DFT results

* orthorhombic calcium zirconate [Pnma]: MS2 shear modulus (isotropic average) 91.8 GPa, Young's modulus (isotropic average) 231 GPa, Poisson's ratio (polycrystalline average) 0.260, elastic stiffness c11 306 GPa, elastic stiffness c12 89.6 GPa, elastic stiffness c13 116 GPa [observed: Young's modulus = 180 GPa (ceramic)]
* B21W5 [P6_3/m]: r2SCAN0 (remark: perhaps far from converged in the k-mesh) shear modulus (isotropic average) 274 GPa, Young's modulus (isotropic average) 634 GPa, Poisson's ratio (polycrystalline average) 0.159
* hcp Tc [P63/mmc]: DFT-HSE06 shear modulus (isotropic average) 132 GPa, Young's modulus (isotropic average) 350 GPa, Poisson's ratio (polycrystalline average) 0.330, elastic stiffness c11 552 GPa, elastic stiffness c12 269 GPa, elastic stiffness c13 205 GPa [observed: shear modulus = 123 GPa (hcp, polycrystal, 298 K), Young's modulus = 322 GPa (hcp), Poisson's ratio = 0.316 (hcp, polycrystal, 78 K)]
* MnO4V2 [Fd-3m]: RPBE shear modulus (isotropic average) 30.7 GPa, Young's modulus (isotropic average) 86.4 GPa, Poisson's ratio (polycrystalline average) 0.407, elastic stiffness c11 181 GPa, elastic stiffness c12 143 GPa, elastic stiffness c13 143 GPa
* α-calcium fluoride: OFR2 shear modulus (isotropic average) 44.1 GPa, Young's modulus (isotropic average) 114 GPa, Poisson's ratio (polycrystalline average) 0.292, elastic stiffness c11 172 GPa, elastic stiffness c12 50.8 GPa, elastic stiffness c13 50.8 GPa [observed: shear modulus = 44.4 GPa (fluorite), Young's modulus = 110 GPa (295.5 K, Hill average of single-crystal constants), Poisson's ratio = 0.283 (fluorite, 298 K, Hill average of single-crystal constants, pulse ultrasonic), C11 = 165 GPa (fluorite, single crystal, 298 K), C12 = 43.98 GPa (single crystal, 298 K)]
* alpha-bismuth selenide: DFT-r2SCAN shear modulus (isotropic average) 14.7 GPa, Young's modulus (isotropic average) 36.3 GPa, Poisson's ratio (polycrystalline average) 0.237, elastic stiffness c11 76.8 GPa, elastic stiffness c12 21.4 GPa, elastic stiffness c13 10.4 GPa [observed: Bi2Se3 (R-3m): Young's modulus = 110.2 GPa (Se-deficient, Bi-rich, c-axis-oriented film on InP(111), nanoindentation)]
* pentatitanium trisilicide [P6_3/mcm]: BLYP shear modulus (isotropic average) 79.7 GPa, Young's modulus (isotropic average) 197 GPa, Poisson's ratio (polycrystalline average) 0.235, elastic stiffness c11 244 GPa, elastic stiffness c12 99.0 GPa, elastic stiffness c13 50.1 GPa [observed: shear modulus = 96 GPa (single crystal, Hill average of elastic constants measured by resonance), Young's modulus = 225 GPa (Mn5Si3 type), Poisson's ratio = 0.22 (hexagonal D88 (Mn5Si3 type), single crystal, derived from measured single-crystal elastic constants), C11 = 285 GPa (hexagonal Ti5Si3, 298 K), C12 = 106 GPa (single crystal, rectangular parallelepiped resonance), C13 = 53.4 GPa (single crystal, rectangular parallelepiped resonance)]
* A15 GeV3: SCAN shear modulus (isotropic average) 66.0 GPa, Young's modulus (isotropic average) 178 GPa, Poisson's ratio (polycrystalline average) 0.351, elastic stiffness c11 309 GPa, elastic stiffness c12 145 GPa, elastic stiffness c13 145 GPa [observed: C11 = 291.4 GPa (A15, single crystal, 298 K), C12 = 104.2 GPa (single crystal, 300 K, ultrasonic pulse technique)]
* CeOs4P12 [Im-3]: HSE06+D3 shear modulus (isotropic average) 138 GPa, Young's modulus (isotropic average) 342 GPa, Poisson's ratio (polycrystalline average) 0.237, elastic stiffness c11 405 GPa, elastic stiffness c12 122 GPa, elastic stiffness c13 122 GPa
* zinc-blende InAs [F-43m]: DFT (LDA) shear modulus (isotropic average) 28.2 GPa, Young's modulus (isotropic average) 73.1 GPa, Poisson's ratio (polycrystalline average) 0.297, elastic stiffness c11 84.3 GPa, elastic stiffness c12 47.9 GPa, elastic stiffness c13 47.9 GPa [observed: shear modulus = 29.5 GPa (isotropic average of measured elastic constants), Young's modulus = 74 GPa, Poisson's ratio = 0.282 (isotropic average of measured elastic constants), C11 = 83.29 GPa (zincblende, 298 K, n-type, ultrasound), C12 = 45.4 GPa (zincblende)]
* β1-trinickel silicide: BLYP shear modulus (isotropic average) 79.0 GPa, Young's modulus (isotropic average) 207 GPa, Poisson's ratio (polycrystalline average) 0.308, elastic stiffness c11 260 GPa, elastic stiffness c12 140 GPa, elastic stiffness c13 140 GPa [observed: Young's modulus = 139.3 GPa]
* BaMn2P2 [I4/mmm]: PBE0 shear modulus (isotropic average) 32.8 GPa, Young's modulus (isotropic average) 81.5 GPa, Poisson's ratio (polycrystalline average) 0.243, elastic stiffness c11 125 GPa, elastic stiffness c12 13.2 GPa, elastic stiffness c13 28.3 GPa
* barium manganese fluoride [Cmc2_1]: rev-vdW-DF2 shear modulus (isotropic average) 21.2 GPa, Young's modulus (isotropic average) 56.4 GPa, Poisson's ratio (polycrystalline average) 0.328, elastic stiffness c11 133 GPa, elastic stiffness c12 40.9 GPa, elastic stiffness c13 57.9 GPa
* zinc-blende boron nitride: vdW-DF3-opt2 shear modulus (isotropic average) 385 GPa, Young's modulus (isotropic average) 863 GPa, Poisson's ratio (polycrystalline average) 0.120, elastic stiffness c11 786 GPa, elastic stiffness c12 175 GPa, elastic stiffness c13 175 GPa [observed: shear modulus = 405 GPa (cubic (c-BN)), Young's modulus = 850 GPa (cubic, ceramic, 298 K), Poisson's ratio = 0.12 (cubic), C11 = 820 GPa (cubic, 298 K), C12 = 190 GPa (cubic (c-BN))]
* hexagonal magnesium diboride: LAK shear modulus (isotropic average) 132 GPa, Young's modulus (isotropic average) 311 GPa, Poisson's ratio (polycrystalline average) 0.173, elastic stiffness c11 461 GPa, elastic stiffness c12 54.3 GPa, elastic stiffness c13 38.2 GPa [observed: shear modulus = 115.3 GPa (ceramic, resonant ultrasound spectroscopy), Young's modulus = 385 GPa (single crystal, 60 mN load, inclusion grains in sintered sample, nanoindentation), Poisson's ratio = 0.183 (ceramic, resonant ultrasound spectroscopy)]
* AlB2-type CrB2 [P6/mmm]: PBE0 shear modulus (isotropic average) 215 GPa, Young's modulus (isotropic average) 498 GPa, Poisson's ratio (polycrystalline average) 0.160, elastic stiffness c11 662 GPa, elastic stiffness c12 112 GPa, elastic stiffness c13 78.9 GPa [observed: shear modulus = 175 GPa (single crystal, 300 K, rectangular parallelepiped resonance), Young's modulus = 540 GPa, Poisson's ratio = 0.206 (single crystal, 300 K, rectangular parallelepiped resonance), C11 = 583.7 GPa (single crystal, 300 K, rectangular parallelepiped resonance), C12 = 117.3 GPa (single crystal, 300 K, rectangular parallelepiped resonance), C13 = 119.7 GPa (single crystal, 300 K, rectangular parallelepiped resonance)]
* cubic barium fluoride [Fm-3m]: PBE+D3 shear modulus (isotropic average) 24.3 GPa, Young's modulus (isotropic average) 63.7 GPa, Poisson's ratio (polycrystalline average) 0.313, elastic stiffness c11 89.7 GPa, elastic stiffness c12 40.1 GPa, elastic stiffness c13 40.1 GPa [observed: shear modulus = 25.5 GPa (fluorite, 298 K, Hill average, pulse superposition), Young's modulus = 65.6 GPa, Poisson's ratio = 0.31 (fluorite), C11 = 89.2 GPa, C12 = 41 GPa (293 K)]
* beryllium silicate [R-3]: vdW-DF3-opt2 shear modulus (isotropic average) 95.9 GPa, Young's modulus (isotropic average) 245 GPa, Poisson's ratio (polycrystalline average) 0.276, elastic stiffness c11 314 GPa, elastic stiffness c12 136 GPa, elastic stiffness c13 87.9 GPa [observed: shear modulus = 98.9 GPa (isotropic average of measured elastic constants), C11 = 341.9 GPa, C12 = 148 GPa, C13 = 136 GPa (phenacite, single crystal, 298 K)]
* huntite-type gadolinium iron borate: DFT-r2SCAN shear modulus (isotropic average) 56.9 GPa, Young's modulus (isotropic average) 155 GPa, Poisson's ratio (polycrystalline average) 0.357, elastic stiffness c11 332 GPa, elastic stiffness c12 189 GPa, elastic stiffness c13 110 GPa
* rock-salt cesium hydride: DFT-PBEsol shear modulus (isotropic average) 7.52 GPa, Young's modulus (isotropic average) 18.1 GPa, Poisson's ratio (polycrystalline average) 0.204, elastic stiffness c11 26.5 GPa, elastic stiffness c12 2.0 GPa, elastic stiffness c13 2.0 GPa
* tantalum [Im-3m]: vdW-DF2 shear modulus (isotropic average) 55.2 GPa, Young's modulus (isotropic average) 150 GPa, Poisson's ratio (polycrystalline average) 0.362, elastic stiffness c11 238 GPa, elastic stiffness c12 153 GPa, elastic stiffness c13 153 GPa [observed: shear modulus = 68.9 GPa (fiber), Young's modulus = 186 GPa (wire), Poisson's ratio = 0.35 (body-centered cubic), C11 = 267 GPa (bcc, single crystal, 298 K), C12 = 157.4 GPa (single crystal, 300 K)]
* zinc telluride: r2SCAN0 shear modulus (isotropic average) 26.0 GPa, Young's modulus (isotropic average) 66.9 GPa, Poisson's ratio (polycrystalline average) 0.284, elastic stiffness c11 74.3 GPa, elastic stiffness c12 40.3 GPa, elastic stiffness c13 40.3 GPa [observed: shear modulus = 23.5 GPa, Young's modulus = 61.1 GPa, Poisson's ratio = 0.3, C11 = 71.1 GPa (B3, single crystal, 295 K), C12 = 40.7 GPa (300 K)]
* rock-salt sodium bromide [Fm-3m]: r2SCAN+rVV10 shear modulus (isotropic average) 14.6 GPa, Young's modulus (isotropic average) 36.5 GPa, Poisson's ratio (polycrystalline average) 0.251, elastic stiffness c11 53.6 GPa, elastic stiffness c12 9.7 GPa, elastic stiffness c13 9.7 GPa [observed: shear modulus = 11.4 GPa, Young's modulus = 29 GPa, Poisson's ratio = 0.264 (rock salt, 295 K, Hill average of single-crystal elastic constants, ultrasonic pulse), C11 = 40.37 GPa (NaCl type, single crystal, 298 K, adiabatic), C12 = 9.86 GPa (4.2 K)]
* rock-salt BaSe [Fm-3m]: optB88-vdW shear modulus (isotropic average) 22.5 GPa, Young's modulus (isotropic average) 56.7 GPa, Poisson's ratio (polycrystalline average) 0.260, elastic stiffness c11 92.0 GPa, elastic stiffness c12 13.0 GPa, elastic stiffness c13 13.0 GPa